Compound & Space group & System & Theory & Remark & Result & observed \\
\hline
KBOC & R3m & - & r²SCAN & - & volume 13.0 Å³/atom & volume = 12.91 Å³/atom (293 K, diffraction) \\
beta-NaFeO2-type zinc germanium dinitride & - & - & r2SCAN-L & - & cell length a 5.464 Å; b 6.448 Å; lattice constant c 5.210 Å & a = 5.467, b = 6.446, c = 5.191 Å (powder XRD, on the paper's own axes) \\
Hg₃Tl₂Te₄ & C2/c & - & PBE & - & E_f -0.20 eV per atom & - \\
chalcopyrite CuAlS2 & I-42d & - & r²SCAN & - & C33 124 GPa; C44 52.9 GPa; C66 52.1 GPa & - \\
titanite-type CaSi₂O₅ & C2/c & - & revPBE & - & cell length a 6.500 Å; b 8.509 Å; lattice constant c 6.682 Å; beta 113.81 ° & a = 6.342 Å (single crystal, single-crystal X-ray diffraction at room pressure, on the paper's own axes) \\
monoclinic diarsenic tritelluride & - & - & B3LYP & it relaxed far from the starting structure & calculated Eg 1.09 eV & band gap = 1.0 eV (monoclinic, 0 K) \\
brucite (MDH) & - & - & r²SCAN & - & E_f -1.88 eV per atom & formation enthalpy = -925 kJ/mol (trigonal) \\
LB4 & I4₁cd & - & vdW-DF3-opt2, Reuss's bound, as under hydrostatic pressure & - & K0 38 GPa & - \\
chalcopyrite manganese germanium phosphide & - & - & r2SCAN+D3 & D3 may have made this false & E_f -0.29 eV per atom & - \\
MnP-type NiSi & Pnma & - & BEEF-vdW & - & C33 222 GPa; C44 104 GPa; C66 123 GPa & - \\
rutile titanium(IV) oxide & P4₂/mnm & r²SCAN-relaxed geometry & r2SCAN0 & - & calculated Eg (direct) 4.42 eV & smallest direct gap = 3.2 eV (rutile) \\
AlB2-type CrB2 & P6/mmm & - & B3LYP & - & E_f -0.21 eV per atom & formation enthalpy = -129.8 kJ/mol (hexagonal) \\